Simulation summary

## LiCd2AlO4 (No. 121)
MACE-MPA-0 (machine-learned potential) results
incompressibility: 81 GPa

## wurtzite CdSe (P63mc), -1% biaxial strain in the (0001) plane
r²SCAN0 results
calculated bandgap: 2.6 eV
observed: CdSe (P63mc): band gap = 1.75 eV (n-type)

## NbPt2 (No. 139)
HISS+SOC results
DOS near EF (about ±0.2 eV): 0.340 states/eV per atom
mean Fermi velocity ⟨vF⟩: 5.881 10⁵ m/s

## Cs2Na3LiP2 (No. 6)
PBEsol results
average volume per atom: 29 A^3/atom

## ZrTaSnSe6 (No. 156)
vdW-DF-cx results
calculated bandgap: 0.0 eV

## Cu2Ga2STe3 (C2), +2% biaxial strain in the (001) plane
HSE06 results
remark: without LO-TO splitting
maximum zone-center phonon frequency (no LO-TO splitting): 295 1/cm

## Pb4Sn2SeSTe4 (No. 5)
r²SCAN results
remark: doubtful
reciprocal of the direction-averaged inverse hole effective mass: 0.096 m₀

## InAlGaP2Sb (No. 8)
PBEsol results
average volume per atom: 25 A^3/atom

## chalcopyrite MgSiAs2 (I-42d)
PBEsol results
calculated minimum vertical band gap: 1.062 eV
observed: band gap = 1.83 eV

## MgZnSi2Sb3P (No. 1), +1.6% [001] uniaxial strain
r²SCAN results
lowest zone-centre optic mode frequency (negative when imaginary): 63.97 1/cm

## BaBiO2I (No. 107)
M08-HX results
calculated bandgap: 5.5 eV

## IrCd2 (No. 225)
PBEsol results
ΔEf: 0.4 eV atom⁻¹

## TiPt2S3Se3 (No. 8), (001) in-plane biaxial strain of -2.25%
PET-OMAD-S+D3(BJ) (machine-learned potential) results
remark: without LO-TO splitting
maximum zone-center phonon frequency (no LO-TO splitting): 415 1/cm

## MAX-phase Zr2InN, (0001) in-plane biaxial strain of -1.5%
r²SCAN+SOC results
average volume per atom: 17 A^3/atom

## GeO (Imm2)
r²SCAN+rVV10 results
lattice parameter a: 2.956 angstrom
lattice parameter c: 4.137 angstrom
density: 3.711 g/cm3
mean NN distance: 1.934 angstrom
shortest bond length from O to its first coordination sphere: 1.934 angstrom
maximum first-shell O–neighbour separation r_max: 1.945 angstrom

## KTlPb2Br6 (No. 146)
r²SCAN results
average volume per atom: 39 A^3/atom

## Mg4SeTe3 (No. 121), (001) in-plane biaxial strain of +1.6%
HSE06 results
calculated minimum vertical band gap: 2.986 eV

## Cu4Hg2SiGeS8 (No. 6)
HSE06 results
remark: without LO-TO splitting
maximum zone-center phonon frequency (no LO-TO splitting): 516 1/cm

## TiGeO4 (No. 119)
AM05 results
ΔEf: -2.3 eV atom⁻¹

## Mn2AlGe (No. 107)
PBEsol results
average volume per atom: 13 A^3/atom

## BaCu2GeSe4 (I222), +1.5% biaxial strain in the (001) plane, other dimensions held
HSE06 results
calculated bandgap: 1.4 eV
observed: unstrained BaCu2GeSe4 (trigonal, P31): band gap = 1.88 eV (single crystal)

## Ti2MoAl5 (No. 25)
rev-vdW-DF2 results
average volume per atom: 16 A^3/atom

## zincblende magnesium telluride, -1.2% [110] uniaxial strain
r²SCAN results
average volume per atom: 34 A^3/atom
observed: unstrained MgTe (P63mc): volume = 32.42 Å³/atom (diffraction)

## ZrNb2Si2C5 (No. 156)
PBEsol results
average volume per atom: 13 A^3/atom